First-principles data

As substituting for Si in fluorite-type CoSi2 (space group Fm-3m) (1 in 16) was studied in PBEsol, where its lattice constant a equals 5.329 Å, its mean distance from the doped site to its 4 nearest neighbours equals 2.313 Å and its change in volume per atom equals 0.911 %.
Within revTPSS, Cl substituting for N in rock-salt TiN (space group Fm-3m) (1 in 16) (remark: doubtful: it includes the strain energy of another functional's geometry) is found to have a substitution energy of 3.97 eV.
A sheet of rhombohedral FeCl2 (space group No. 166) (3 layers) was studied in rev-vdW-DF2, where its cleavage energy equals 0.24 J/m².
Within PBE, the (11-20) surface of Si3C (space group R3m) (6.8 Å film) is found to have a surface energy of 0.93 J/m².
Within LAK, PbHg2SeTe2 (space group Cm) (remark: doubtful: it includes the strain energy of another functional's geometry) is found to have an energy of formation of -0.16 eV per atom.
Within r²SCAN, a neutral S-on-Se antisite in Hg3Zn2CdS3Se3 (space group P31m) (36-atom cell, from the pure elements) is found to have a defect formation energy of -0.10 eV.
Within r²SCAN, the (11-20) surface of HfSiC2 (space group R3m) (4.9 Å film) is found to have a computed smallest direct gap of 0.216 eV.
Within r²SCAN, a neutral Hf vacancy in HfZrO4 (space group Pc) (24-atom cell) is found to have a mean outward shift of the defect site's first shell of neighbours of 0.211 Å and a largest shift of a host atom of 0.908 Å.
Within rSCAN, a sheet of Si4Ge2As3P3 (remark: doubtful) is found to have an electron affinity of 3.86 eV.
rhombohedral MnCdSSe (space group No. 160) was studied in PBEsol (remark: not the ground state), where its lattice constant a equals 3.790 Å, its lattice constant c equals 18.71 Å, its density equals 5.956 g/cm³, its mean distance to the nearest neighbour equals 2.637 Å and its shortest distance between two atoms equals 2.574 Å.
Ti4Co4SbAs3 (space group P-43m) was studied in PBEsol, where its transverse speed of sound in a polycrystal equals 3.569 km/s and its elastic Debye temperature equals 482.4 K.
A neutral Al vacancy (site 2 of 2) in Ga3Al2P5 (space group Cm) (30-atom cell, from the pure elements) was studied in PET-OMat-S (machine-learned potential), where its defect formation energy equals 4.83 eV.
Within r²SCAN, O-site Br (BrO) (site 1 of 4) in monoclinic ordered LuTa0.5Nb0.5O4 (space group No. 3) (1 in 16) is found to have a substitution energy of 6.38 eV.
Cd-site Ga (GaCd) in cubic spinel Cr2CdO4 (1 in 4) was studied in SCAN (remark: doubtful: the moment doesn't fit the electron count, so bands are partly filled on this k-mesh), where its net spin moment of the cell equals 24.55 μB and its largest spin moment on one atom equals 2.928 μB.
Within PBE, a neutral Al-on-In antisite (site 1 of 2) in In2AlN3 (space group P3m1) (24-atom cell, from the pure elements) (remark: doubtful: it includes the strain energy of another functional's geometry) is found to have a defect formation energy of -3.41 eV.
A sheet of SnGeBr2I2 (space group P2/m) (1 layer) was studied in HSE06@PBE, where its computed smallest direct gap equals 2.821 eV.
A (10-10) film of TaN (about 8 Å thick, with Hf for the outermost Ta) was studied in HSE06 (remark: doubtful: this k-mesh is coarse for a metal), where its work function equals 3.72 eV.
The (010) surface of CdBiO2Br (space group P21/m) (6.3 Å film) was studied in PBE, where its electron affinity equals 2.91 eV.
As measured, W0.5Mo0.5SSe (alloy, P63/mmc) has an optical gap of 1.74 eV (nanostructure, UV-Vis absorbance). Within HSE06, a neutral vacant Se site (VSe) (site 2 of 4) in trigonal ordered W0.5Mo0.5SSe (space group No. 156) (36-atom cell) is found to have a computed widest gap near the Fermi level of 0.946 eV and a computed gap between filled and empty levels of 0.946 eV.
rhombohedral Zn3CdMg2O6 (space group No. 146) was studied in SevenNet-0 (machine-learned potential), where its volume equals 13.0 Å³ per atom.
The (11-20) surface of Sn2SSe (space group R-3m) (4.1 Å film) was studied in PBEsol, where its mean distance to the nearest neighbour equals 2.650 Å, its distance between the film's outermost nuclei equals 2.088 Å and its shortest distance between two atoms equals 2.617 Å.
Within PBE, a neutral In-on-Ga antisite defect (InGa) in trigonal GaInScN3 (space group No. 156) (24-atom cell) is found to have a mean outward shift of the defect site's first shell of neighbours of 0.139 Å and a largest shift of a host atom of 0.147 Å.
N substituting for O (next to 1 Ge and 2 Sn) in SnGeO4 (space group P2/c) (1 in 16) was studied in r²SCAN, where its net spin moment of the cell equals 1 μB.
A (110) film of AlP (about 8 Å thick, with N for the outermost P) was studied in PBE, where its computed band gap equals 0.54 eV.
A neutral Zr-on-Hf antisite defect (ZrHf) in rhombohedral Zr3HfCN3 (space group No. 160) (32-atom cell) was studied in PBEsol, where its density of states within about 0.4 eV of the Fermi level equals 0.289 states/eV per atom.
S-site As (AsS) in tetragonal Cu2Sc2Sr3O5S2 (space group No. 139) (1 in 4) was studied in vdW-DF-C09 (remark: doubtful), where its net spin moment of the cell equals 0.000 μB and its largest spin moment on one atom equals 0.000 μB.
Ag substituting for In (4-fold site) in Pt3In7 (space group Im-3m) (1 in 28) was studied in PET-OMat-S (machine-learned potential), where its substitution energy equals 0.60 eV.
Within r²SCAN, the (100) surface of NaZnSb (space group P4/nmm) (6.6 Å film) is found to have an ionization potential of 3.66 eV.
Within PBEsol, a (1 0 0)-oriented tetragonal Pb2SnCGe2 surface (space group No. 119) (6.2 Å film) is found to have a mean distance to the nearest neighbour of 2.400 Å, a distance between the film's outermost nuclei of 5.352 Å and a shortest distance between two atoms of 1.275 Å.
The (100) surface of TaNO (space group C2/m) (6.2 Å film) was studied in PET-OMat-S (machine-learned potential), where its surface energy equals 0.78 J/m².
Within PBE, a (1 0 0)-oriented MnP-type PdSi surface (5.6 Å film) is found to have a mean distance to the nearest neighbour of 2.419 Å, a distance between the film's outermost nuclei of 4.504 Å and a shortest distance between two atoms of 2.417 Å.
Within r²SCAN, Ni-site Ru (RuNi) in cubic Ga2NiLi (space group No. 225) (1 in 8) is found to have a lattice constant a of 5.864 Å, a mean distance from the doped site to its 8 nearest neighbours of 2.581 Å and a change in volume per atom of 1.401 %.